{"formula": "Fe2PtNi", "sg": "P2/m", "case": "-0.75% biaxial strain in the (001) plane", "xc": "RPBE", "density of states within about 0.2 eV of the Fermi level [states/eV per atom]": 0.854, "mean Fermi velocity [10⁵ m/s]": 3.210, "spin polarisation near the Fermi level [%]": -60.65, "largest spin moment on one atom [μB]": 2.860}
{"formula": "PbGe4", "sg": "I-4m2", "case": "+3.6% biaxial strain in the (001) plane, other dimensions held", "xc": "PBEsol", "density of states within about 0.2 eV of the Fermi level [states/eV per atom]": 0.159, "energy relative to the unstrained cell [meV/atom]": 23.77, "mean in-plane stress, positive in tension [GPa]": 3.703}
{"formula": "HfNiSi2", "sg": "Pmma", "xc": "r2SCAN", "density of states within about 0.2 eV of the Fermi level [states/eV per atom]": 0.364}
{"formula": "TiSTe", "sg": "P-3m1", "xc": "PBE", "density of states within about 0.2 eV of the Fermi level [states/eV per atom]": 0.553}
{"formula": "AuCu", "sg": "P4/mmm", "case": "on the lattice of NiCu", "xc": "PW91", "density of states within about 0.2 eV of the Fermi level [states/eV per atom]": 0.205, "mean Fermi velocity [10⁵ m/s]": 12.65}
{"formula": "Li2PbSn", "sg": "P4/mmm", "xc": "PBE", "remark": "doubtful: the k-mesh, or the interpolation on it, may be too coarse", "density of states within about 0.2 eV of the Fermi level [states/eV per atom]": 0.401, "mean Fermi velocity [10⁵ m/s]": 9.926}
{"formula": "platinum", "xc": "PBEsol", "density of states within about 0.2 eV of the Fermi level [states/eV per atom]": 1.786, "mean Fermi velocity [10⁵ m/s]": 4.308, "shear modulus (Hill average) [GPa]": 68.43, "Young's modulus (Hill average) [GPa]": 190.3, "elastic constant C11 [GPa]": 361.6, "elastic constant C12 [GPa]": 255.4, "lab value": "shear modulus 64.2 GPa, Young's modulus 168 GPa (fcc), C11 358 GPa (fcc), C12 251 GPa (cubic, single crystal, 298 K)"}
{"formula": "VMoS5", "sg": "I4mm", "xc": "revPBE", "density of states within about 0.2 eV of the Fermi level [states/eV per atom]": 0.642}
{"formula": "ε-Fe2N-type ditungsten carbide", "xc": "PBEsol", "density of states within about 0.2 eV of the Fermi level [states/eV per atom]": 0.549, "shear modulus (Hill average) [GPa]": 183.5, "Young's modulus (Hill average) [GPa]": 470.1, "energy relative to the Pbcn structure [meV/atom]": 15.20, "Poisson's ratio (Hill average)": 0.281, "longitudinal speed of sound in a polycrystal [km/s]": 5.945, "lab value": "Young's modulus 444 GPa (polycrystal, extrapolated to zero porosity from the density dependence), Poisson's ratio 0.286 (polycrystal)"}
{"formula": "δ-AuSn", "case": "+3% shear strain between [0001] and [11-20]", "xc": "r2SCAN", "density of states within about 0.2 eV of the Fermi level [states/eV per atom]": 0.312, "mean Fermi velocity [10⁵ m/s]": 11.73, "energy relative to the unstrained cell [meV/atom]": 1.517, "shear stress [GPa]": 0.743}
{"formula": "Cu4PtNi2Al", "sg": "R-3m", "xc": "WC", "density of states within about 0.2 eV of the Fermi level [states/eV per atom]": 0.512}
{"formula": "LuNi2Si2", "sg": "I4/mmm", "xc": "rSCAN", "density of states within about 0.2 eV of the Fermi level [states/eV per atom]": 0.569}
{"formula": "ScZrPt4", "sg": "F-43m", "xc": "rSCAN", "density of states within about 0.2 eV of the Fermi level [states/eV per atom]": 0.665}
{"formula": "ZrWC", "sg": "P3m1", "case": "-2.25% biaxial strain in the (11-20) plane", "xc": "r2SCAN", "density of states within about 0.2 eV of the Fermi level [states/eV per atom]": 0.361, "mean Fermi velocity [10⁵ m/s]": 2.446, "energy relative to the unstrained cell [meV/atom]": 22.05, "mean in-plane stress, positive in tension [GPa]": -10.97}
{"formula": "W4MoN5", "sg": "Cm", "xc": "PBE", "density of states within about 0.2 eV of the Fermi level [states/eV per atom]": 0.541}
{"formula": "tungsten triselenide", "sg": "Pm-3m", "xc": "rVV10", "density of states within about 0.2 eV of the Fermi level [states/eV per atom]": 0.764, "mean Fermi velocity [10⁵ m/s]": 5.534}